First-principles data

rocksalt gallium nitride [Fm-3m]; PET-OMat-S (machine-learned potential); formation energy: -0.05 eV per atom; vs expt.: GaN (P63mc): formation enthalpy -100 kJ/mol
SnPbS2 [R-3m]; DFT-HSE06; lowest optical phonon at the zone centre (negative if imaginary): -56.31 cm⁻¹
MgCd3S4 [P3m1], +3% uniaxial strain along [0001]; SCAN+rVV10; energy relative to the unstrained cell: 4.954 meV/atom; uniaxial stress, positive in tension: 2.282 GPa
Ti4Pt3NiGe4 [R3m]; DFT-PBEsol; bulk modulus: 164 GPa
Cu3Ga2 [C2/m]; PET-OMAD-S (machine-learned potential) (remark: without LO-TO splitting); highest zone-center phonon: 209 cm⁻¹
NaIrSSe [R3m]; MS-PBEl (remark: doubtful); electron effective mass: 0.30 electron masses
Cs2LiIrCl6 [Fm-3m]; optB88-vdW (remark: doubtful: it includes the strain energy of another functional's geometry); formation energy: -1.65 eV per atom
CuTeF6 [Fm-3m]; DFT-PBEsol; volume: 16.8 Å³ per atom
Ta2Cu [P21/m]; DFT-HSE06; theoretical band gap: 0.00 eV
SrVZnF6 [P312]; TASK; largest spin moment on one atom: 2.803 μB
Mg3Ir2RhSn3 [P-62m], lattice fixed to that of Mg3Ir2RhGa3; DFT-r2SCAN; density of states within about 0.2 eV of the Fermi level: 0.359 states/eV per atom
Pt5Ga [P2/m]; OFR2; theoretical band gap: 0.00 eV
TaW2Ge6 [C222]; DFT-r2SCAN; phonon-limited resistivity at 300 K: 66.5 μΩ cm
InGaAlAs3 [P3m1], under uniaxial strain of +3% in the [0001] direction; DFT-r2SCAN; energy relative to the unstrained cell: 8.410 meV/atom; uniaxial stress, positive in tension: 3.676 GPa
Fe3PdP [Pm-3m]; HSE12; lowest optical phonon at the zone centre (negative if imaginary): -31.51 cm⁻¹
calcite-type cadmium carbonate; DFT-r2SCAN; lattice constant a: 4.964 Å; lattice constant c: 16.28 Å; density: 4.944 g/cm³; mean distance to the nearest neighbour: 1.494 Å; shortest distance from Cd to its first shell of neighbours: 2.305 Å; longest distance from Cd to its first shell of neighbours: 2.305 Å; vs expt.: a = 4.923, c = 16.287 Å (calcite type), density 5.026 g/cm³ (hexagonal)
Mg3Zn2 [Immm]; HSEsol; theoretical band gap: 0.00 eV
FeCu5Pt2 [I4/mmm]; DFT-PBEsol (remark: not the ground state; doubtful: the cell and its end members may not have kept one structure); energy of mixing from Fe3Pt and Cu3Pt in the Pm-3m structure: 35.47 meV/atom
CaIr2O6 [P-31m]; MACE-MPA-0 (machine-learned potential); bulk modulus: 90 GPa
Ti2IrSi2 [Immm]; DFT-r2SCAN; formation energy: -0.87 eV per atom
Ag2MgGeSe2Te2 [C2], lattice fixed to that of Ag2CdGeSe2Te2; HISS; theoretical band gap: 1.41 eV
CsGaTe2 [C2/c]; DFT-PBEsol; static dielectric constant: 10.7
Co2Fe3 [C2/m], -2.4% biaxial strain in the (001) plane; DFT-PBEsol; lowest optical phonon at the zone centre (negative if imaginary): 155.8 cm⁻¹
Li2ZnCl2Br2 [Cmmm]; DFT-PBEsol; volume: 20.3 Å³ per atom
ordered SiTe1.5S0.5 [C2]; DFT-PBEsol (remark: doubtful); static dielectric constant: 11.6
HfTiPd4Al2 [P-6m2]; DFT-r2SCAN; volume: 16.3 Å³ per atom
CaSb2ZrO6 [R3]; TM; theoretical smallest direct gap: 3.332 eV
Mn8CN [Fm-3m]; DFT-r2SCAN; density: 6.023 g/cm³; mean distance to the nearest neighbour: 2.154 Å; lattice constant a: 8.007 Å; mean distance from the Mn site to its first shell of neighbours: 2.555 Å
ZrTi2Ni3Si3 [P3m1], (0001) biaxial strain, ε = -1.5%; DFT-r2SCAN; energy relative to the unstrained cell: 7.118 meV/atom; mean in-plane stress, positive in tension: -5.213 GPa
AgAlO2 [P63/mmc], -0.75% biaxial strain in the (11-20) plane; M06-2X; theoretical band gap: 6.58 eV; vs expt.: unstrained AgAlO2 (Pna21): band gap 2.95 eV (powder)
ruthenium tetroxide [C2/c], at a pressure of 3 GPa; HSE06+D3; lattice constant a: 8.924 Å; lattice constant b: 4.238 Å; lattice constant c: 8.151 Å; density: 3.982 g/cm³; mean distance to the nearest neighbour: 1.668 Å; shortest distance from O to its first shell of neighbours: 1.667 Å; vs expt.: RuO4 (monoclinic, C2/c) at ambient pressure: density 3.29 g/cm³ (298 K)
Li3BiS4 [I-42m]; TM; electron effective mass: 0.76 electron masses